Task: estimate the r²SCAN result for tetragonal SrMg2Ir2 (space group I4/mmm).
Answer: stiffness coefficient c11 133 GPa, stiffness coefficient c12 33.8 GPa, stiffness coefficient c13 65.6 GPa, stiffness coefficient c33 142 GPa, stiffness coefficient c44 35.6 GPa and stiffness coefficient c66 27.1 GPa

Task: estimate the r²SCAN result for trigonal Mg4Nb2O9 (space group P-3c1).
Answer: stiffness coefficient c11 290 GPa, stiffness coefficient c12 123 GPa, stiffness coefficient c13 84.9 GPa, stiffness coefficient c33 279 GPa, stiffness coefficient c44 70.1 GPa and stiffness coefficient c14 15.4 GPa

Q: What does r2SCAN+rVV10 give for triclinic PdSe6Br2 (space group P-1)?
A: The stiffness coefficient c44 is 21.5 GPa, the stiffness coefficient c55 is 7.5 GPa, the stiffness coefficient c66 is 11.5 GPa, the stiffness coefficient c14 is 4.5 GPa, the stiffness coefficient c15 is -1.1 GPa and the stiffness coefficient c16 is -1.0 GPa.

Task: estimate the r²SCAN result for orthorhombic Li5NBr2 (space group Immm).
Answer: stiffness coefficient c44 14.5 GPa, stiffness coefficient c55 11.3 GPa and stiffness coefficient c66 24.6 GPa

Q: What does r²SCAN give for CaLaPd2Cu2 (space group P-3m1)?
A: The stiffness coefficient c11 is 128 GPa, the stiffness coefficient c12 is 88.6 GPa, the stiffness coefficient c13 is 47.1 GPa, the stiffness coefficient c33 is 73.0 GPa, the stiffness coefficient c44 is 26.6 GPa and the stiffness coefficient c14 is -0.2 GPa.

Task: estimate the r²SCAN result for tetragonal Zr5Si2Bi (space group I4/mcm).
Answer: stiffness coefficient c11 248 GPa, stiffness coefficient c12 60.9 GPa, stiffness coefficient c13 80.6 GPa, stiffness coefficient c33 165 GPa, stiffness coefficient c44 69.7 GPa and stiffness coefficient c66 76.8 GPa

Task: estimate the r²SCAN result for Ca4HfN4 (space group P-1).
Answer: stiffness coefficient c24 -5.9 GPa, stiffness coefficient c25 -1.3 GPa, stiffness coefficient c26 1.7 GPa, stiffness coefficient c34 -8.4 GPa, stiffness coefficient c35 6.3 GPa and stiffness coefficient c36 11.1 GPa

Task: estimate the r²SCAN result for rhombohedral AgBi2VO6 (space group R3) (remark: elastically unstable).
Answer: stiffness coefficient c11 142 GPa, stiffness coefficient c12 144 GPa, stiffness coefficient c13 28.4 GPa, stiffness coefficient c33 49.3 GPa, stiffness coefficient c44 23.6 GPa and stiffness coefficient c14 2.7 GPa

Task: estimate the r2SCAN+rVV10 result for monoclinic La4BiAs2P (space group P2/m).
Answer: stiffness coefficient c11 118 GPa, stiffness coefficient c12 35.8 GPa, stiffness coefficient c13 48.2 GPa, stiffness coefficient c22 118 GPa, stiffness coefficient c23 48.2 GPa and stiffness coefficient c33 106 GPa

Q: What does r²SCAN give for rhombohedral La3ScO6 (space group R-3)?
A: The stiffness coefficient c11 is 212 GPa, the stiffness coefficient c12 is 92.8 GPa, the stiffness coefficient c13 is 104 GPa, the stiffness coefficient c33 is 153 GPa, the stiffness coefficient c44 is 41.5 GPa and the stiffness coefficient c14 is -2.7 GPa.

Task: estimate the r2SCAN+U result for monoclinic CeAsO3 (space group P2_1/c).
Answer: stiffness coefficient c46 3.4 GPa

Task: estimate the r²SCAN result for tetragonal Zr3RuRh2 (space group P4/mmm).
Answer: stiffness coefficient c11 241 GPa, stiffness coefficient c12 134 GPa, stiffness coefficient c13 168 GPa, stiffness coefficient c33 205 GPa, stiffness coefficient c44 50.0 GPa and stiffness coefficient c66 50.2 GPa

Q: What does r2SCAN+U give for triclinic V3O2F6 (space group P-1)?
A: The stiffness coefficient c45 is 0.9 GPa, the stiffness coefficient c46 is -3.7 GPa and the stiffness coefficient c56 is -9.8 GPa.

Task: estimate the r²SCAN result for rutile ZnF2 (space group P42/mnm).
Answer: stiffness coefficient c11 133 GPa, stiffness coefficient c12 105 GPa, stiffness coefficient c13 97.6 GPa, stiffness coefficient c33 206 GPa, stiffness coefficient c44 37.7 GPa and stiffness coefficient c66 85.8 GPa
In the lab, it shows a C11 of 125.5 GPa, a C12 of 91.8 GPa, a C13 of 83 GPa, a C33 of 192.2 GPa, a C44 of 39.5 GPa and a C66 of 80.7 GPa.

Q: What does r2SCAN+rVV10 give for monoclinic SbPO4 (space group P2_1/m)?
A: The stiffness coefficient c11 is 76.5 GPa, the stiffness coefficient c12 is 29.0 GPa, the stiffness coefficient c13 is 13.9 GPa, the stiffness coefficient c22 is 214 GPa, the stiffness coefficient c23 is 14.6 GPa and the stiffness coefficient c33 is 65.2 GPa.

Q: What does r²SCAN give for orthorhombic PdGeS (space group Pca2_1)?
A: The stiffness coefficient c11 is 234 GPa, the stiffness coefficient c12 is 64.8 GPa, the stiffness coefficient c13 is 60.6 GPa, the stiffness coefficient c22 is 233 GPa, the stiffness coefficient c23 is 53.9 GPa and the stiffness coefficient c33 is 241 GPa.

Q: What does r2SCAN+rVV10 give for α-Li2Te2O5?
A: The stiffness coefficient c46 is -22.4 GPa.

Q: What does r2SCAN+rVV10 give for monoclinic TaTe3 (space group P2_1/m)?
A: The stiffness coefficient c11 is 43.5 GPa, the stiffness coefficient c12 is 19.0 GPa, the stiffness coefficient c13 is 10.1 GPa, the stiffness coefficient c22 is 108 GPa, the stiffness coefficient c23 is 20.4 GPa and the stiffness coefficient c33 is 51.2 GPa.

Q: What does r2SCAN+rVV10 give for rhombohedral NH4Be2(BO3)F2 (space group R3)?
A: The stiffness coefficient c15 is 1.1 GPa.

Task: estimate the r2SCAN+rVV10 result for MnGeS4 (space group C2/m).
Answer: stiffness coefficient c11 35.1 GPa, stiffness coefficient c12 19.0 GPa, stiffness coefficient c13 33.0 GPa, stiffness coefficient c22 162 GPa, stiffness coefficient c23 27.6 GPa and stiffness coefficient c33 121 GPa

Task: estimate the r²SCAN result for TbCoSi (space group Pnma).
Answer: stiffness coefficient c11 209 GPa, stiffness coefficient c12 43.3 GPa, stiffness coefficient c13 78.7 GPa, stiffness coefficient c22 194 GPa, stiffness coefficient c23 60.5 GPa and stiffness coefficient c33 105 GPa

Q: What does r²SCAN give for orthorhombic Ca2NiRhN2 (space group Pmmm)?
A: The stiffness coefficient c44 is 40.1 GPa, the stiffness coefficient c55 is 41.0 GPa and the stiffness coefficient c66 is 33.7 GPa.

Q: What does r²SCAN give for monoclinic ZrTeO5 (space group C2/c)?
A: The stiffness coefficient c11 is 518 GPa, the stiffness coefficient c12 is 47.8 GPa, the stiffness coefficient c13 is 137 GPa, the stiffness coefficient c22 is 402 GPa, the stiffness coefficient c23 is 128 GPa and the stiffness coefficient c33 is 315 GPa.

Task: estimate the r²SCAN result for rhombohedral Sc2RuAl3 (space group R-3m).
Answer: stiffness coefficient c11 211 GPa, stiffness coefficient c12 73.8 GPa, stiffness coefficient c13 69.8 GPa, stiffness coefficient c33 248 GPa, stiffness coefficient c44 89.2 GPa and stiffness coefficient c14 12.7 GPa

Q: What does r²SCAN give for Ca8Pd2In (space group C2/m) (remark: elastically unstable)?
A: The stiffness coefficient c46 is -0.1 GPa.

Task: estimate the r2SCAN+U result for tetragonal Y2MnO4(AsO4) (space group I-4m2).
Answer: stiffness coefficient c11 236 GPa, stiffness coefficient c12 49.0 GPa, stiffness coefficient c13 92.2 GPa, stiffness coefficient c33 329 GPa, stiffness coefficient c44 59.2 GPa and stiffness coefficient c66 17.9 GPa

Q: What does r2SCAN+U give for monoclinic LiFeSiO4 (space group Pc)?
A: The stiffness coefficient c44 is 16.7 GPa, the stiffness coefficient c55 is 32.5 GPa, the stiffness coefficient c66 is 18.3 GPa, the stiffness coefficient c15 is -0.8 GPa, the stiffness coefficient c25 is -1.8 GPa and the stiffness coefficient c35 is 5.8 GPa.

Task: estimate the r2SCAN+rVV10 result for orthorhombic Ca2SnS4 (space group Cmmm).
Answer: stiffness coefficient c44 25.5 GPa, stiffness coefficient c55 39.8 GPa and stiffness coefficient c66 24.3 GPa

Q: What does r²SCAN give for orthorhombic V3CrB4 (space group Pmm2)?
A: The stiffness coefficient c11 is 648 GPa, the stiffness coefficient c12 is 163 GPa, the stiffness coefficient c13 is 94.6 GPa, the stiffness coefficient c22 is 535 GPa, the stiffness coefficient c23 is 145 GPa and the stiffness coefficient c33 is 675 GPa.

Task: estimate the r²SCAN result for tetragonal LaCoSi3 (space group I4mm).
Answer: stiffness coefficient c11 214 GPa, stiffness coefficient c12 64.5 GPa, stiffness coefficient c13 73.8 GPa, stiffness coefficient c33 229 GPa, stiffness coefficient c44 77.4 GPa and stiffness coefficient c66 74.0 GPa

Task: estimate the r2SCAN+U result for monoclinic CaAg2CoF6 (space group P2_1/c).
Answer: stiffness coefficient c44 21.4 GPa, stiffness coefficient c55 17.1 GPa, stiffness coefficient c66 29.9 GPa, stiffness coefficient c15 0.7 GPa, stiffness coefficient c25 2.6 GPa and stiffness coefficient c35 -3.7 GPa

Task: estimate the r²SCAN result for orthorhombic Ag2Au3In (space group Cmmm).
Answer: stiffness coefficient c44 32.6 GPa, stiffness coefficient c55 37.1 GPa and stiffness coefficient c66 8.7 GPa